DFT results

optB88-vdW predicts that HfVS4 (P2/m) has a net magnetic moment of 0.17 μB/atom. DFT-r2SCAN gives a (0001) thin film of Li₃Bi (film thickness ~8 Å) an electron affinity of 1.85 eV. DFT-PBE predicts that the (11-20) surface of EuGe2-type CaSi₂ (#164) (5.8 Å slab) has a surface energy of 0.81 J/m2. DFT-PBEsol gives the (11-20) surface of Pb₃Sn₂SSe₄ (#160) (8.5 Å slab) a calculated smallest direct gap of 0.915 eV. DFT (LDA) predicts that the (110) surface of AlTaO₄ (#12) (10.9 Å slab) (remark: doubtful: it includes the strain energy of another functional's geometry) has a surface energy of 1.27 J/m2. DFT-PBEsol gives LiAgF₄ (#14) a calculated smallest direct gap of 1.634 eV. DFT-r2SCAN predicts that Hf₂ZrCN₂ (#156) has a density of states within about 0.4 eV of the Fermi level of 0.272 states/eV per atom. DFT-PBE gives zinc-blende GaP (#216) a calculated smallest direct gap of 1.902 eV. Experiment gives GaP (F-43m) a smallest direct gap of 2.78 eV (298 K, at zone centre). DFT-PBEsol predicts that Ba2F2ClI (P4mm) has a lattice constant a of 4.406 Å, a lattice constant c of 8.087 Å, a density of 5.025 g/cm³, a mean distance to the nearest neighbour of 2.868 Å and a mean distance from Cl to its 8 nearest neighbours of 3.265 Å. PBE+D3 predicts that the (110) surface of zinc-blende InSb (F-43m) (9.4 Å film) has a calculated band gap of 0.80 eV. Experimentally, bulk InSb (F-43m) has a band gap of 0.16 eV. PET-OMat-S (machine-learned potential) predicts that CdHgZnTe₃ (#44) has a formation energy of -0.35 eV/atom. rVV10 gives a free-standing 2D crystal of PbO (#129) (3-layer slab) an ionization energy of 4.39 eV. PET-MAD-S 1.6 (machine-learned potential) gives galena (PbS) (#225) a volume of 26.8 Å³/atom. Experiment gives PbS (Fm-3m) a volume of 26.15 Å³/atom (diffraction). PBE+D3 predicts that the (0001) surface of Cu₃Sn (#194) (6.5 Å slab) has a density of states within about 0.2 eV of the Fermi level of 0.413 states/eV per atom. rev-vdW-DF2 gives substitutional Ge on the P site in BPS₄ (#23) (biaxial ε∥ = +2.4% on (001), 25% Ge) a calculated widest gap near the Fermi level of 1.806 eV and a calculated gap between filled and empty levels of 0.000 eV. When undoped BPS4 (alloy, Ibam) is measured, the band gap is 3.3 eV (UV-vis-NIR spectroscopy). PET-OMAD-S (machine-learned potential) gives substitutional Si on the In site in TlInP₂ (#8) (-2% (11-20) biaxial strain ({110} of the parent cubic lattice), 1 out of 9 replaced) a substitution energy of 0.13 eV. DFT-r2SCAN predicts that La₂FeAlO₆ (#148) (remark: not the ground state; doubtful) has a mean electron effective mass of 2.87 m_e. DFT (LDA) gives Ta₂C (#227) (remark: doubtful: it includes the strain energy of another functional's geometry) a formation energy of -0.48 eV/atom. Experiment gives Ta2C (P-3m1) a formation enthalpy of -51 kcal/mol (298 K). rev-vdW-DF2 gives a neutral Te-on-Mo antisite defect in alpha-MoTe₂ (supercell of 24 atoms, under tellurium-rich conditions) a formation energy of 2.46 eV. DFT-PBEsol predicts that Hf₃Ta₃BC₅ (#8) has a density of states within about 0.4 eV of the Fermi level of 0.270 states/eV per atom. HSEsol predicts that substitutional Cl on the O site (next to 2 Ta) in Ba₂ScTaO₆ (#38) (1/18 substitution) has a calculated widest gap near the Fermi level of 2.549 eV and a calculated gap between filled and empty levels of 0.000 eV. Measurements on undoped Ba2ScTaO6 (Fm-3m) find a band gap of 4.66 eV (powder, diffuse reflectance). HSE06@PBE predicts that a free-standing 2D crystal of WMo₂S₆ (#8) (2-layer slab) (remark: doubtful) has an ionization energy of 5.49 eV. DFT (LDA) predicts that substitutional P on the Ge site in Ge₂SiC (#115) (1/16 substitution) has a density of states within about 0.4 eV of the Fermi level of 0.129 states/eV per atom. DFT-PBEsol gives MgCr2O4 (Fd-3m) (remark: not the ground state) a hole mass (harmonic mean over directions) of 3.068 m_e and a largest spin moment on one atom of 2.835 μB. Measurements on it find an ordered moment of 2.2 μB (spinel, for Cr).